DFT results

| Compound | Symmetry | System | Theory | Result | lab value |
|---|---|---|---|---|---|
| NaLiSeO4 | F-43m | - | DSH | calculated lowest direct bandgap 8.565 eV | - |
| ordered Ga0.5Al0.5N | I-42d | - | HSE06 | calculated lowest direct bandgap 4.238 eV | - |
| P2Se5 | Fdd2 | on the lattice of As2Se5 | HSE06 | calculated lowest direct bandgap 2.998 eV | - |
| Mg3HgSe4 | Cmmm | - | HSE06 | calculated lowest direct bandgap 0.411 eV | - |
| silicon(IV) oxide | P6322 | strained +3.38% in shear between [11-20] and [1-100] | GW (G0W0 from HSE06) | calculated lowest direct bandgap 9.273 eV | unstrained SiO2 (P42/mnm): optical gap = 8.75 eV (single crystal, 290 K, optical absorption threshold) |
| As2SSe2 | R-3m | - | HSE06+D3 | calculated lowest direct bandgap 0.957 eV | - |
| magnesium arsenide MgAs2 | Pna21 | - | r²SCAN | calculated lowest direct bandgap 1.595 eV | - |
| sodium lithium tantalum sulfide Na2LiTaS4 | P-42m | uniaxial strain ∥ [100]: -1% | HSE06 | calculated lowest direct bandgap 4.325 eV; strain energy E_s 0.293 meV atom⁻¹; uniaxial stress (+ tensile, − compressive) -0.259 GPa | - |
| c-Zr3N4 | I-43d | - | HSE06 | calculated lowest direct bandgap 1.582 eV | band gap = 1.6 eV (cubic (c-Zr3N4)) |
| rubidium calcium magnesium antimonide Rb2CaMgSb2 | P-4m2 | - | SOGGA | calculated lowest direct bandgap 1.272 eV | - |
| 3R-tungsten(IV) sulfide | - | 1 GPa | HSEsol | calculated lowest direct bandgap 2.348 eV | WS2 (3R, R3m) at ambient pressure: smallest direct gap = 2.06 eV (77 K, A exciton transition energy, exciton binding not added) |
| solid hydrogen peroxide (HO) | P41212 | (110) in-plane biaxial strain of +2.4%, no out-of-plane cell relaxation | HSE06+D3 | calculated lowest direct bandgap 7.295 eV; strain energy E_s 0.111 meV atom⁻¹; half-trace of the in-plane stress tensor (compression negative) 0.921 GPa | - |
| lithium beryllium arsenide LiBeAs | P63mc | - | HSE06 | calculated lowest direct bandgap 2.492 eV | - |
| ordered GaP0.8Sb0.2 | R3m | - | MS0 | calculated lowest direct bandgap 0.186 eV | - |
| BaPbSO6 | P312 | - | HISS+SOC | calculated lowest direct bandgap 4.248 eV; G_H 43.24 GPa; E_VRH 114.8 GPa; C11 233.0 GPa; C12 135.7 GPa; C13 53.36 GPa | - |
| LiO | P42/mnm | - | RS-DDH | calculated lowest direct bandgap 8.172 eV | LiO (P63/mmc): optical gap = 3.0 eV (powder, 295 K, UV/Vis diffuse reflectance) |
| perovskite MgGeO3 | Pnma | - | optB88-vdW | calculated lowest direct bandgap 3.179 eV | MgGeO3 (Pbca): optical gap = 5.68 eV (polycrystal, 295 K, diffuse reflectance) |
| chalcopyrite beryllium silicon nitride | - | (110) in-plane biaxial strain of +2%, no out-of-plane cell relaxation | HSE06 | calculated lowest direct bandgap 4.894 eV | - |
| barium strontium gold antimonide BaSrAuSb | F-43m | - | HSE06 | calculated lowest direct bandgap 1.364 eV; directional harmonic mean hole mass ⟨1/m_h*⟩⁻¹ 0.237 mₑ; G_H 20.08 GPa; E_VRH 50.59 GPa; C11 74.22 GPa; C12 15.50 GPa | - |
| tin zinc sulfide SnZnS2 | R3m | - | HSE06 | calculated lowest direct bandgap 1.738 eV; directional harmonic mean hole mass ⟨1/m_h*⟩⁻¹ 0.505 mₑ | - |
| potassium cadmium arsenide K4CdAs2 | R-3m | - | r²SCAN | calculated lowest direct bandgap 1.060 eV | - |
| ordered Zr0.5Ti0.5PtSi | P-4m2 | (100) biaxial strain, ε = -0.8% | B1WC | calculated lowest direct bandgap 2.009 eV | - |
| InAlSb2 | Pmm2 | - | r²SCAN | calculated lowest direct bandgap 0.902 eV | - |
| Pb5SnS4Se2 | P-3m1 | - | GGA-PBEsol | calculated lowest direct bandgap 0.207 eV | - |